First-principles data

When sodium lutetium sulfide(112̄0) surface in R3̄m, #166 (3.8 Å thin film) is calculated with PBE+D3, the ionization energy is 5.56 eV. We ran PW91 on rock-salt magnesium monosulfide(110) surface in Fm3̄m, #225 (5.5 Å thin film) and found that its ionization energy is 4.73 eV. When MgO₃Pb(112̄0) surface in R3c, #161 (10.8 Å thin film) is calculated with DFT-PBEsol, the ionization energy is 6.97 eV. When an isolated sheet of diantimony trisulfide in R3̄m, #166 (2 ML) is calculated with HSE06@PBE, the ionization energy is 5.78 eV. When the (010) surface of Cd5HgSe3Te3 in Cm (13.4 Å film) is calculated with DFT-PBE, the ionization energy is 5.28 eV. We ran DFT-PBEsol on the (10-10) surface of wurtzite MgTe in P63mc (4.0 Å film) and found that its ionization energy is 5.84 eV. When an isolated sheet of BrI₇Pb₂Sn₂ is calculated with DFT-PBEsol (remark: doubtful), the ionization energy is 5.99 eV. We ran DFT (r2SCAN) on an isolated sheet of hafnium trisulphide and found that its ionization energy is 6.24 eV. When a sheet of BiSbSe2Te is calculated with WC, the ionization energy is 5.71 eV. When lutetium oxide fluoride(0001) surface in R3̄m, #166 (12.4 Å thin film) is calculated with LAK, the ionization energy is 6.86 eV. When the (11-20) surface of Ga3As2Sb in P3m1 (8.3 Å film) is calculated with PBE+D3(BJ), the ionization energy is 4.76 eV. When an isolated sheet of 3R-tungsten(IV) sulfide (1L) is calculated with HSE06@PBE, the ionization energy is 5.87 eV. In experiments on WS2 (R3m), the ionisation energy is 5.74 eV (film, 1 layer).